First-principles data

formula; space group; system; method; remark; result; observed
Cu2CrGeSe4; I-42m; -; PBEsol+DMFT; -; computed band gap 0.00 eV; -
AlIrLi2; I4/mmm; fixed MgIrLi2 cell; AM05; doubtful; "density of states within about 0.2 eV of the Fermi level 0.396 states/eV per atom; mean Fermi velocity 6.472 10⁵ m/s"; -
MnMoCo6Ga4; I4/mmm; -; BEEF-vdW; -; net magnetic moment 0.65 μB per atom; -
MgTl2CdF6; P4/mmm; at 3 gigapascals; HSE06 hybrid DFT; -; "lattice constant a 4.258 Å; lattice constant c 8.409 Å; density 7.182 g/cm³; mean distance to the nearest neighbour 2.225 Å"; -
C38H40Cl6N6O2S2; P-1; at 1 GPa; mBEEF; doubtful; mean electron effective mass 1.06 electron masses; -
Ti2NbAl5; I4/mmm; -; r2SCAN meta-GGA; -; "elastic constant C33 215.0 GPa; elastic constant C44 115.3 GPa; Poisson's ratio (Hill average) 0.228; longitudinal speed of sound in a polycrystal 7.544 km/s; transverse speed of sound in a polycrystal 4.478 km/s; elastic Debye temperature 587.9 K"; -
AuPdNiGa; Pmmm; -; DFT-LDA; -; formation energy -0.34 eV per atom; -
Al5P2Sb3; Imm2; -; MACE-MPA-0 (machine-learned potential); -; bulk modulus 66 GPa; -
MgIn2Te4 (magnesium indium telluride); I422; at 4 gigapascals; PET-OMat-S (machine-learned potential); -; volume 29.6 Å³ per atom; -
ordered InAs0.5Sb0.5; Aem2; -; DFT (PBEsol); -; volume 31.3 Å³ per atom; -
CaCu4In; F-43m; +2% (110) biaxial strain; DFT (PBEsol); -; volume 15.6 Å³ per atom; -
Cd3Zn2Se2Te3; R3m; +2.25% shear strain between [1-100] and [0001]; r2SCAN meta-GGA; -; "mean distance to the nearest neighbour 2.629 Å; shortest distance from Zn to its first shell of neighbours 2.451 Å; longest distance from Zn to its first shell of neighbours 2.680 Å"; -
C14H10; P21; at 3 gigapascals; SOGGA; doubtful; mean electron effective mass 2.20 electron masses; -
In2GaAlSb4; R3m; -; r2SCAN meta-GGA; -; "density 5.247 g/cm³; mean distance to the nearest neighbour 2.723 Å; lattice constant a 4.495 Å; lattice constant c 44.14 Å; mean distance from the Sb site to its 4 nearest neighbours 2.756 Å"; -
beta-HgS; F-43m; +1.5% biaxial strain in the (001) plane; MS2; -; volume 26.4 Å³ per atom; unstrained HgS (F-43m): volume 25.05 Å³/atom (diffraction)
AgCu; R-3m; +1.5% uniaxial deformation along [0001]; HSE06 hybrid DFT; -; "density of states within about 0.2 eV of the Fermi level 0.229 states/eV per atom; mean Fermi velocity 15.45 10⁵ m/s"; -
Mg2V3O8; C2/m; -; MACE-MPA-0 (machine-learned potential); -; lowest optical phonon at the zone centre (negative if imaginary) 69.19 cm⁻¹; -
Mn2Co5Si; Pbam; -; vdW-DF2; doubtful: it includes the strain energy of another functional's geometry; formation energy -0.02 eV per atom; -
ScTiIr2; P4/mmm; -; vdW-DF-cx; -; "density of states within about 0.2 eV of the Fermi level 0.561 states/eV per atom; mean Fermi velocity 4.285 10⁵ m/s"; -
SrSn3Ti4O12; Amm2; -; DFT (PBEsol); doubtful; hole mass (harmonic mean over directions) 0.744 m_e; -
SrCu4P3; P4/mmm; -; PET-OMat-S (machine-learned potential); -; volume 15.5 Å³ per atom; -
RuAl4Ni5; P3m1; -; DFT (PBEsol); -; computed band gap 0.00 eV; -
LiSr2AgP2; Amm2; -; HSE06 hybrid DFT; -; computed band gap 1.20 eV; -
SrCF; C2/m; -3% (001) biaxial strain; r2SCAN meta-GGA; -; volume 17.1 Å³ per atom; -